DFT results

DFT (LDA) run on CuMgBaAs2 (space group I-4m2), neutral copper vacancy defect, supercell of 25 atoms finished: density of states within about 0.4 eV of the Fermi level = 0.517 states/eV per atom
mBEEF run on Sr2Cu (space group I4/mcm), (101) surface, 12.9 Å film (remark: doubtful: it includes the strain energy of another functional's geometry) finished: surface energy = 0.36 J/m2
DFT (r2SCAN) run on ZrHf4C4N (space group R3m), titanium on the zirconium site, on 1 of 4 sublattice sites finished: density of states within about 0.4 eV of the Fermi level = 0.147 states/eV per atom
hybrid DFT (HSE06) run on LaH6P3O12 (space group P3), As substituting for P, 1 in 9 finished: calculated widest gap near the Fermi level = 6.574 eV, calculated gap between filled and empty levels = 6.574 eV
hybrid DFT (HSE06) run on VMgO3 (space group Cmcm), (010) slab, t_film = 15.2 Å finished: surface energy = 0.81 J/m2
DFT (r2SCAN) run on post-perovskite calcium iridate finished: net magnetic moment = 0.20 μB/atom; vs measured: saturation moment per atom 0.008 μB (polycrystal, 5 K, SQUID magnetometry)
PBEsol+DMFT run on ReB2-type ruthenium diboride finished: largest lasting moment of a d shell in the paramagnet = 0.039 μB, largest instantaneous moment of a d shell = 1.528 μB, mass enhancement of the quasiparticles = 1.107
WC run on SrMgAg2In2 (space group P-3m1) finished: density of states within about 0.2 eV of the Fermi level = 0.420 states/eV per atom
hybrid DFT (HSE06) run on Rb4K2AsBi (space group P3m1) finished: volume = 46.1 Å³/atom
DFT (PBEsol) run on GaRbBr6 (space group P1) finished: formation energy = -1.06 eV/atom
TASK run on InLa2Ca (space group P4/mmm), neutral lanthanum-on-indium antisite defect, supercell of 32 atoms finished: density of states within about 0.4 eV of the Fermi level = 0.896 states/eV per atom
DFT (PBEsol) run on distrontium stannate (space group Cmce), tungsten on the strontium site, on 1 of 8 sublattice sites finished: mean distance from the doped site to its 8 nearest neighbours = 2.571 Å, change in volume per atom = 6.216 %
r2SCAN+D4 run on InZn7Sr2 (space group P-4m2), neutral zinc vacancy defect (site 1 of 5), supercell of 30 atoms finished: density of states within about 0.4 eV of the Fermi level = 0.458 states/eV per atom
hybrid DFT (HSE06) run on Ti8Si2CN3 (space group Cm) finished: density of states within about 0.4 eV of the Fermi level = 0.346 states/eV per atom, energy of mixing from Ti4SiN2 and Ti4SiC2 in the Cmcm structure = -8.361 meV/atom
DFT (PBEsol) run on CoAgF4 (space group Cmmm), (010) slab, t_film = 7.2 Å (remark: not the ground state) finished: largest spin moment on one atom = 2.913 μB
DFT (r2SCAN) run on ordered Ge2.5Si0.5C (space group Pm) finished: lattice constant a = 5.988 Å, lattice constant b = 3.591 Å, lattice constant c = 6.373 Å, density = 5.032 g/cm³, mean distance to the nearest neighbour = 2.007 Å, β of the conventional cell = 90.57 °
r2SCAN+SOC run on Mo2TaTi (space group P4mm), (110) slab, t_film = 6.7 Å finished: density of states within about 0.2 eV of the Fermi level = 1.196 states/eV per atom
SevenNet-l3i5 (machine-learned potential) run on chalcopyrite magnesium germanium diarsenide, nickel on the germanium site, on 1 of 8 sublattice sites finished: substitution energy = 0.68 eV
DFT (PBEsol) run on TlRb5Cl2Br4 (space group Cm) finished: bulk modulus = 16 GPa
DFT (PBEsol) run on Al5IrNi2Co2 (space group C2/m) finished: volume = 12.0 Å³/atom
DFT (LDA) run on ordered Sc2S0.5Se2.5 (space group C2/m), phosphorus on the selenium site (site 1 of 3), on 1 of 15 sublattice sites (remark: doubtful: it includes the strain energy of another functional's geometry) finished: substitution energy = 1.68 eV
hybrid DFT (HSE06) run on NiCrSrP2 (space group I-4m2), (100) slab, t_film = 3.8 Å finished: density of states within about 0.2 eV of the Fermi level = 0.182 states/eV per atom, spin polarisation near the Fermi level = 12.29 %, largest spin moment on one atom = 3.122 μB
HISS run on ZrScTe (space group P4/nmm), (101) slab, t_film = 10.9 Å finished: work function = 3.23 eV
DFT (PBEsol) run on VTi5C3N3 (space group Pm), neutral nitrogen vacancy defect (next to 5 Ti and 1 V), 24-site supercell, all Δμ = 0 relative to the elemental phases finished: formation energy = 2.44 eV
DFT (r2SCAN) run on SnNiPd (space group P-62m), (10-10) slab, t_film = 6.1 Å finished: work function = 4.61 eV
HISS+SOC run on half-Heusler IrTiAs, (110) slab, t_film = 6.2 Å finished: electron affinity = 4.03 eV
hybrid DFT (HSE06) run on Sn3AsTe2, (110)-oriented film, around 12 Å in thickness, indices relative to the ordered structure's axes, outermost Sn exchanged for Ti finished: calculated band gap = 0.00 eV
r2SCAN+rVV10 run on barium iron tantalate (space group Fm-3m), nickel on the iron site, on 1 of 4 sublattice sites (remark: not the ground state) finished: substitution energy = 2.12 eV
DFT (r2SCAN) run on wolframite-type InVO4 (space group P2/c), P substituting for In, 1 in 4 finished: net spin moment of the cell = 2 μB
SCAN run on Cu2Rh (space group P-3m1), (0001) slab, t_film = 18.8 Å finished: work function = 5.06 eV
hybrid DFT (HSE06) run on Na2CsSbSe4 (space group I-42m), neutral cesium vacancy defect, supercell of 32 atoms finished: calculated widest gap near the Fermi level = 2.359 eV, calculated gap between filled and empty levels = 0.000 eV, largest spin moment on one atom = 0.118 μB
DFT (r2SCAN) run on Co4B6O13 (space group I-43m), fluorine on the oxygen site (4-fold site), on 1 of 26 sublattice sites (remark: not the ground state) finished: calculated widest gap near the Fermi level = 1.576 eV, calculated gap between filled and empty levels = 0.000 eV